Crystal	Space group	Case	experiment	Functional	Result
HfSSe	-	nanosheet	-	DFT-r2SCAN	computed smallest direct gap 1.599 eV
tetragonal Y₂SO₆	I-42m	-	-	rMS-RPBEl	computed smallest direct gap 5.779 eV
monoclinic ordered Ti₀.₅Zr₀.₅O₂	C2/m	ε_[001] = +3%, uniaxial	unstrained Ti0.5Zr0.5O2 (alloy, Pbcn): band gap 3.65 eV (diffuse reflectance at room temperature)	RS-DDH	computed smallest direct gap 5.321 eV; median optical transition energy 9.054 eV
C5H11NO5	Cc	at 2 GPa	-	DD-r2SCANH	computed smallest direct gap 9.423 eV
CaBr2	R-3m	on the lattice of SrBr2	-	r2SCAN0	computed smallest direct gap 6.281 eV
Zn3STe2	C222	-0.75% biaxial strain in the (001) plane	-	DFT-PBEsol	computed smallest direct gap 0.391 eV
MgPb4Se5	R-3m	-	-	DFT-r2SCAN	computed smallest direct gap 0.778 eV
Sc2InGaO6	R3	-	-	DFT (LDA)	computed smallest direct gap 3.207 eV
hexagonal LuHI₂	P6₃/mmc	+1.6% [11-20] uniaxial strain, lateral dimensions fixed	-	ωB97X	computed smallest direct gap 8.523 eV
rhombohedral gallium aluminum nitride Ga₄Al₃N₇	R3m	-	-	CAM-B3LYP+SOC	computed smallest direct gap 6.417 eV
cyclohexasulfur (sulfur)	-	pressurized to 0.5 GPa	-	rev-vdW-DF2	computed smallest direct gap 1.889 eV
trigonal molybdenum chloride MoCl₆	P-31m	pressurized to 0.5 GPa	-	r2SCAN+D3(BJ)	computed smallest direct gap 1.141 eV